Calculated properties

2H-tin disulfide | optB86b-vdW | computed VBM–CBM gap 1.2 eV; vs experiment: band gap 2.21 eV (CdI2 type, indirect, optical absorption)
NaIn(TeO3)2 in Pbca | B3LYP | cell length a 8.517 Å | lattice constant b 13.887 Å | c-axis length 10.737 Å; vs experiment: a = 8.265, b = 13.568, c = 10.673 Å (298 K, diffraction, on the paper's own axes)
ferroelectric sodium nitrite | HSE06 hybrid DFT | isotropic shear modulus 12.7 GPa | E (polycrystalline average) 32.8 GPa | isotropic Poisson ratio ν 0.293 | C11 32.0 GPa | C12 18.1 GPa | C13 12.3 GPa
cubic rubidium borohydride in F-43m | r2SCAN0 | formation energy -0.5 eV atom⁻¹; vs experiment: RbBH4 (Fm-3m): formation enthalpy -246 kJ/mol (298 K)
scheelite-type strontium molybdate in I4<sub>1</sub>/a | RPBE | ε<sub>s</sub> 12; vs experiment: static permittivity 9.49 (ceramic, microwave frequency)
rhombohedral samarium | rVV10 | mean atomic volume 34 Å3/atom; vs experiment: volume 33.12 Å³/atom (diffraction)
CoP2 in P21/c | LAK | cell length a 5.583 Å | lattice constant b 5.598 Å | c-axis length 5.645 Å | β angle 114.59 deg; vs experiment: a = 5.55, b = 5.54, c = 5.61 Å (powder, on the paper's own axes)
tetragonal AuCsI<sub>3</sub> perovskite in I4/mmm | GGA-PBE | cell length a 8.461 Å | c-axis length 12.514 Å; vs experiment: a = 8.284, c = 12.092 Å (tetragonal distorted perovskite, powder X-ray diffraction)
GdFeO3-type barium zirconium sulfide | DFT-LDA | ε<sub>s</sub> 64; vs experiment: static permittivity 80 (distorted perovskite (GdFeO3 type), single crystal, impedance spectroscopy)
Heusler AlZrPd<sub>2</sub> | MS2 | cell length a 6.403 Å; vs experiment: a = 6.406 Å (L2_1 Heusler, polycrystal, powder XRD)
roquesite (copper indium sulfide) | r2SCAN+D4 | frequency of the highest optical mode at Γ with LO–TO splitting 344 cm-1
orthorhombic copper monotelluride | optB88-vdW | mean atomic volume 23 Å3/atom; vs experiment: volume 22.45 Å³/atom (diffraction)
crednerite MnCuO<sub>2</sub> | revPBE+D3 | C33 358 GPa | C44 26.5 GPa | C66 38.4 GPa
hexagonal yttrium manganite in P6<sub>3</sub>cm | revPBE+D3 | cell length a 6.106 Å | c-axis length 11.502 Å; vs experiment: a = 6.154, c = 11.453 Å (200 K, diffraction)
Hg<sub>3</sub>Tl<sub>2</sub>Te<sub>4</sub> in C2/c, on the r2SCAN+rVV10 structure | TASK | computed minimum vertical gap between the valence and conduction bands 1.33 eV; vs experiment: optical gap 0.9 eV (at an unstated temperature)
Ti2InC in P63/mmc | AM05 | bulk elastic modulus 139 GPa; vs experiment: bulk modulus 148 GPa (MAX phase)
SmCsGeSe<sub>4</sub> in P2<sub>1</sub>2<sub>1</sub>2<sub>1</sub> | BEEF-vdW | formation energy -1.2 eV atom⁻¹
tetragonal PbTiO3 in P4mm | GGA-PBEsol | mean atomic volume 13 Å3/atom; vs experiment: volume 12.66 Å³/atom (90 K, diffraction)
perovskite potassium cobalt fluoride in Pm-3m | BEEF-vdW | computed minimum vertical gap between the valence and conduction bands 0.99 eV
normal spinel magnesium aluminate | r2SCAN+rVV10 | C33 285 GPa | C44 154 GPa | C66 154 GPa; vs experiment: C44 154.8 GPa (spinel, single crystal, MHz ultrasonics)
B2 thallium bromide | DFT-LDA | ε<sub>s</sub> 41; vs experiment: static permittivity 29.8 (table mostly at 300 K)
Mg<sub>7</sub>Si<sub>4</sub>O<sub>16</sub>H<sub>2</sub> in C2 | r2SCAN meta-GGA | bulk elastic modulus 149 GPa; vs experiment: Mg1.75SiH0.5O4 (alloy, wadsleyite, Imma): bulk modulus 153 GPa (single crystal, hydrous; K0' fixed at 4, single-crystal X-ray diffraction)
orthorhombic zinc silicon nitride in Pna2<sub>1</sub> | r2SCANh | computed VBM–CBM gap 4.7 eV
barium hexaferrite (BaFe<sub>12</sub>O<sub>19</sub>) | PBE+U | frequency of the highest optical mode at Γ with LO–TO splitting 665 cm-1
pseudowollastonite-type strontium metasilicate | r2SCAN0 | computed minimum vertical gap between the valence and conduction bands 7.61 eV
columbite cobalt niobate, on the r2SCAN+D3 structure | HSE06 hybrid DFT (remark: on the structure from r²SCAN+D3) | ε<sub>∞</sub> 5.02
N<sub>6</sub>H<sub>24</sub>Sb<sub>4</sub>S<sub>3</sub>O<sub>12</sub>F<sub>12</sub> in P3 | HSE06, corrected for spin-orbit coupling (remark: it relaxed far from the starting structure) | computed minimum vertical gap between the valence and conduction bands 5.54 eV
Cs2CuNbSe4 in Fddd, on the r2SCAN+rVV10 structure | B3LYP | computed VBM–CBM gap 2.9 eV
cubic zinc sulfide | r2SCAN meta-GGA | ε<sub>s</sub> 8; vs experiment: static permittivity 8.3 (sphalerite, mineral)
α-beryllium sulfate | B3LYP | cell length a 4.620 Å | c-axis length 6.951 Å; vs experiment: a = 4.49, c = 6.9 Å (diffraction)
chalcopyrite magnesium silicon phosphide | HSE06 hybrid DFT | formation energy -0.5 eV atom⁻¹
cubic silicon nitride, on the r2SCAN structure | LAK | computed VBM–CBM gap 4.4 eV; vs experiment: band gap 4.8 eV (c (cubic))